DFT-PBE run on matlockite-type BaFCl [P4/nmm], +0.8% biaxial strain in the (001) plane finished: lowest optical-branch frequency at the BZ center (negative for an imaginary mode) = 75.94 cm-1, orientationally averaged electronic relative permittivity ε_r,∞ = 2.912, isotropically averaged refractive index n(λ → ∞) = 1.707, birefringence (n_e − n_o) = -0.009; vs measured: unstrained BaFCl (tetragonal, P4/nmm): refractive index = 1.64 (single value)
DFT-PBE run on cristobalite-type BPO4 [#82], biaxially strained by -3% in the (001) plane finished: lowest optical-branch frequency at the BZ center (negative for an imaginary mode) = 234.1 cm-1, orientationally averaged electronic relative permittivity ε_r,∞ = 2.648, isotropically averaged refractive index n(λ → ∞) = 1.627, birefringence (n_e − n_o) = 0.022; vs measured: unstrained BPO4 (I-4): size of the birefringence = 0.0052 (at 1014 nm); unstrained BPO4 (high-cristobalite type, I-4): refractive index = 1.597 (at 589 nm, mean index); unstrained BPO4 (tetragonal I-4): electronic permittivity = 2.7 (single crystal, in the basal plane, 300 K, FTIR reflectivity)
r²SCAN+D3(BJ) run on scheelite-type ThGeO4, biaxially strained by +1.5% in the (001) plane finished: lowest optical-branch frequency at the BZ center (negative for an imaginary mode) = 113.4 cm-1, orientationally averaged electronic relative permittivity ε_r,∞ = 4.128, isotropically averaged refractive index n(λ → ∞) = 2.032, birefringence (n_e − n_o) = -0.009; vs measured: unstrained ThGeO4 (I41/amd): refractive index = 1.954 (at 589 nm, along c, polarizing microscope)
DFT-r2SCAN run on SiSb2O7 [#176] finished: lowest optical-branch frequency at the BZ center (negative for an imaginary mode) = 45.65 cm-1
DFT-PBE run on chalcopyrite AgAlTe2, biaxially strained by +1.6% in the (001) plane finished: lowest optical-branch frequency at the BZ center (negative for an imaginary mode) = 31.20 cm-1
MEAM (force field) run on fct FePt, biaxially strained by -1.6% in the (001) plane finished: lowest optical-branch frequency at the BZ center (negative for an imaginary mode) = 166.9 cm-1
EAM (force field) run on Fe2CoPt [#47] finished: lowest optical-branch frequency at the BZ center (negative for an imaginary mode) = 86.35 cm-1
DFT-PBEsol run on InGaN2 [#115], [110]–[001] shear strain: +5.4% finished: lowest optical-branch frequency at the BZ center (negative for an imaginary mode) = 145.6 cm-1
SevenNet-l3i5 (machine-learned potential) run on TaSbO5 [I4mm] finished: lowest optical-branch frequency at the BZ center (negative for an imaginary mode) = -135.1 cm-1
revPBE run on GeHfO4 [#65] finished: lowest optical-branch frequency at the BZ center (negative for an imaginary mode) = 123.5 cm-1
MACE-MPA-0 (machine-learned potential) run on Ge2CO6 [#5] finished: lowest optical-branch frequency at the BZ center (negative for an imaginary mode) = 117.3 cm-1
GFN1-xTB (tight binding) run on zinc blende InP [#216], biaxially strained by -1% in the (001) plane finished: lowest optical-branch frequency at the BZ center (negative for an imaginary mode) = 336.6 cm-1
DFT-PBEsol run on wurtzite BP [#186], at a pressure of 5 GPa finished: lowest optical-branch frequency at the BZ center (negative for an imaginary mode) = 207.4 cm-1, orientationally averaged electronic relative permittivity ε_r,∞ = 9.259; vs measured: BP (zincblende, F-43m) at ambient pressure: electronic permittivity = 8.6
MACE-MPA-0 (machine-learned potential) run on Mg2HgIn2Sn [Pm] finished: lowest optical-branch frequency at the BZ center (negative for an imaginary mode) = 19.39 cm-1
DFT (LDA) run on ZrSi2CGe2 [Imm2] finished: lowest optical-branch frequency at the BZ center (negative for an imaginary mode) = 89.09 cm-1
MACE-MPA-0 (machine-learned potential) run on TiV2NbO8 [#12] finished: lowest optical-branch frequency at the BZ center (negative for an imaginary mode) = -353.9 cm-1